Formula; Symmetry; System; Functional; Remark; Result; measured
BaMgVF6; Cccm; -; r²SCAN+U; -; cell volume per atom 14.7 Å³/atom; -
HfSbSiSe6; P-1; -; r²SCAN+rVV10; -; formation energy -0.70 eV per atom; -
monoclinic Ba1 Ca1 O9 P2 V1; P21/c, No. 14; -; r²SCAN+U; -; "shear elastic modulus 40 GPa; Young modulus 103 GPa"; -
cubic yttrium ruthenium platinum germanide Y4RuPt6Ge6; Im-3m, No. 229; -; r2SCAN meta-GGA; -; cell volume per atom 17.7 Å³/atom; -
triclinic titanium oxide Ti4O7; P1, No. 1; -; r²SCAN+U; not an altermagnet; "current spin polarization along the optimal direction 0.00 %; maximum altermagnetic spin splitting 0.00 eV; avg. altermagnetic splitting ΔE_avg 0.000 eV"; -
tetragonal Mn2Sn intermetallic; P4/nmm, No. 129; -; r²SCAN+rVV10; -; "largest atomic magnetic moment 3.94 μ_B; magnetic polarization J 0.00 T; absolute value of the spin polarization at E_F 0.00 %; lowest energy among non-FM spin configurations, referenced to FM -39.5 meV per magnetic atom"; Mn2Sn (P63/mmc): saturation magnetisation = 0.59 T (at liquid air temperature)
monoclinic Co1 Cu1 Mg1 Ni1 Se4; P21/m, No. 11; -; r²SCAN+rVV10; -; cell volume per atom 19.0 Å³/atom; -
tetragonal calcium nickel nitride CaNiN; P42/mmc, No. 131; u: 5.6, double counting: fixed, bands: pbesol, kelvin: 600; PBEsol+DMFT at 600 K with U = 5.6 eV and a fixed double counting, paramagnetic; -; "DMFT spectral gap in the paramagnetic state 0.0 eV; m*/m_DFT from DMFT 1.32; DMFT electronic specific heat coefficient per formula unit 4.5 mJ/(mol K²); largest PM-state long-lived site magnetic moment along one axis calculated with DMFT 0.16 μ_B; maximum instantaneous local moment along a single axis (DMFT) 1.07 μ_B"; -
YRu2O5; Pnma; -; r2SCAN meta-GGA; -; "largest atomic magnetic moment 0.28 μ_B; magnetic polarization J 0.00 T; absolute value of the spin polarization at E_F 0.00 %; lowest energy among non-FM spin configurations, referenced to FM -7.9 meV per magnetic atom"; -
Li3Sb; Fm-3m; compare: structure; DFT (PBEsol); -; "PBEsol equilibrium volume 17.05 Å³/atom; formation energy calculated with the PBEsol functional -0.655 eV per atom"; volume = 17.75 Å³/atom (diffraction)
rhombohedral Ti2W13Mn intermetallic; R-3m, No. 166; -; r2SCAN meta-GGA; -; "shear elastic modulus 125 GPa; Young modulus 322 GPa"; -
orthorhombic magnesium scandium sulfide MgSc2S4; Cmmm, No. 65; -; r2SCAN meta-GGA; -; "shear elastic modulus 53 GPa; Young modulus 129 GPa"; -
orthorhombic copper nickel tungsten sulfide Cu2NiWS5; Ibam, No. 72; -; r²SCAN+rVV10; -; total magnetic moment per atom 0.00 μB per atom; -
orthorhombic manganese zirconium selenide MnZrSe3; Pnma, No. 62; -; r²SCAN+rVV10; -; formation energy -1.30 eV per atom; -
tetragonal sodium molybdenum oxide NaMoO2; I41/amd, No. 141; -; r²SCAN+U; -; "shear elastic modulus 84 GPa; Young modulus 209 GPa"; -
monoclinic calcium yttrium telluride CaY2Te4; C2/m, No. 12; -; HSE06 hybrid DFT; -; "calculated lowest direct bandgap 1.86 eV; calculated electronic band gap E_g with SOC included 1.22 eV"; -